monoclinic La₃FeAu [C2/m, no. 12], (010)-oriented surface, 3.8 Å film / WC / calculated band gap E_g 0.00 eV
tetragonal Ba₂AuCu₃As₄ [P4̄m2, no. 115], neutral arsenic vacancy (site 2 of 3), 40-atom cell / DFT (r2SCAN) / mean outward relaxation of the nearest neighbours around the defect 0.170 Å / largest displacement of a host atom 0.170 Å
monoclinic Sr₂O₅I [C2, no. 5], (001)-oriented surface, 5.6 Å film / DFT (r2SCAN) / work function φ 3.43 eV
triclinic HfTiPt₂Se₆Te₂ [P1, no. 1] / optB88-vdW (remark: doubtful: it includes the strain energy of another functional's geometry) / formation energy -0.70 eV per atom
rhombohedral In₇N₂P₂Sb₃ [R3m, no. 160] / TASK / electronic DOS in a window of about ±0.4 eV centered on the Fermi energy 0.099 states/eV per atom
Zr6RuTe2 [P-62m] / rMS-RPBEl / V/N 21.6 Å3/atom
In2HfO5 [Cmcm], (001) surface, 10.7 Å film / DFT (PBEsol) / calculated min. direct gap 2.041 eV
LaCuW2O8 [P-1], P substituting for O (site 7 of 8), 1 in 16 / WC / total magnetization of the cell 1 μ_B / largest local magnetic moment (spin contribution) 0.331 μ_B
La3B4 [Immm] / DFT (PBEsol) / V/N 18.8 Å3/atom
orthorhombic HfNiRu₅Zn [Amm2, no. 38] / MACE-MPA-0 (machine-learned potential) / V/N 14.5 Å3/atom
Sr4BiSbO [Cmcm] / M06-SX (remark: doubtful: it includes the strain energy of another functional's geometry) / mixing energy relative to Sr₄Bi₂O and Sr₄Sb₂O in the I4/mmm structure 1.068 meV per atom
tetragonal MgAc₂O₄ [I4/mmm, no. 139], (100)-oriented surface, 7.9 Å film / DFT (PBEsol) / calculated min. direct gap 2.554 eV
Rb2AgNbS4 [Fddd], (010) surface, 6.8 Å film / PET-MAD-S 1.6 (machine-learned potential) / γ_surf 0.22 J/m²
HfZrO4 [I41md], neutral Cu interstitial, 24-atom cell, from the pure elements / DFT (PBEsol) / defect formation energy 5.35 eV
Y3Fe2B2N3 [I4/mmm], (100) surface, 6.8 Å film / DFT (PBEsol) / electronic DOS in a window of about ±0.2 eV centered on the Fermi energy 0.498 states/eV per atom / electron spin polarization in an energy window around E_F -38.47 % / largest local magnetic moment (spin contribution) 2.081 μ_B
triclinic MnBi₂S₄ [P1̄, no. 2], antimony atom occupying a manganese lattice site (site 2 of 2), 1 in 4 / DFT (r2SCAN) (remark: not the ground state; doubtful: the moment doesn't fit the electron count, so bands are partly filled on this k-mesh) / total magnetization of the cell 14.92 μ_B / largest local magnetic moment (spin contribution) 4.475 μ_B
rhombohedral YZnAsO [R3̄m, no. 166], (112̄0)-oriented surface, 3.9 Å film / DFT (PBEsol) / IP 4.75 eV
tetragonal Zr₄NbGa₃ [I4/mcm, no. 140], (101)-oriented surface, 9.4 Å film / DFT (r2SCAN) / γ_surf 1.89 J/m²
tetragonal Mo₄Rh₅Zn [P4/mmm, no. 123], (110)-oriented surface, 7.7 Å film / WC / work function φ 4.32 eV
Ba6Zn6Ge3SnSi2 [P-62m] / BLYP (remark: doubtful: it includes the strain energy of another functional's geometry) / mixing energy relative to Ba₂Zn₂GeSn and Ba₂Zn₂GeSi in the P6̄m2 structure -2.986 meV per atom
tetragonal Hf₄Ru₃Ir [I4/mmm, no. 139], (100)-oriented surface, 11.4 Å film / r2SCAN+rVV10 / γ_surf 2.46 J/m²
GdInO3 [P63cm], N substituting for O (site 4 of 4), 1 in 18 / SevenNet-l3i5 (machine-learned potential) / energy of substitution 4.92 eV
Rb2NaScBr6 [I4/m], neutral Br interstitial, 30-atom cell, from the pure elements / GAM (remark: doubtful: it includes the strain energy of another functional's geometry) / defect formation energy 1.39 eV
RhPt2, (001) film, about 12 Å thick / hybrid DFT (HSE06) / calculated band gap E_g 0.00 eV
Cd4Mg3ZnS2Te6 [Cm] / PET-OMat-S (machine-learned potential) / V/N 31.8 Å3/atom
monoclinic Co₃Ag₂Al [C2/m, no. 12] / EAM (force field) / V/N 14.2 Å3/atom
L12-ordered CrPt₃, germanium atom occupying a platinum lattice site, 4.17% Ge / DFT (PBEsol) / unit-cell edge length a 3.865 Å / average of the 12 shortest interatomic distances from the doping site 2.720 Å / change in average atomic volume 0.236 %
2H-SnS2 [P-3m1] / r2SCAN+D3(BJ) / unit-cell edge length a 3.658 Å / c lattice constant 5.945 Å / mass density 4.406 g cm⁻³ / average nearest-neighbour interatomic distance 2.569 Å / average bond length from Sn to its 6 closest atoms 2.569 Å [observed: a = 3.65, c = 5.9 Å (1T layered), density = 4.5 g/cm³ (hexagonal)]
Pb3O4 [Pbam], Co substituting for Pb (site 1 of 2), 1 in 12 / PBEsol+DMFT / largest paramagnetic-state d-shell local moment at long times 1.071 μ_B / largest instantaneous d-shell moment m_inst 1.611 μ_B
triclinic Mg₂Cd₂STe₃ [P1, no. 1], bismuth atom occupying a tellurium lattice site (next to 3 Cd and 1 Mg), 1 in 12 / mBJ / total magnetization of the cell 1 μ_B / largest local magnetic moment (spin contribution) 0.317 μ_B
ScPd6Sn2 [P-62m] / v2-sregTM / electronic DOS in a window of about ±0.4 eV centered on the Fermi energy 0.312 states/eV per atom
cubic RaPo [Fm3̄m, no. 225], (001)-oriented surface, 14.6 Å film / DFT (PBEsol) / electron affinity (EA) 2.60 eV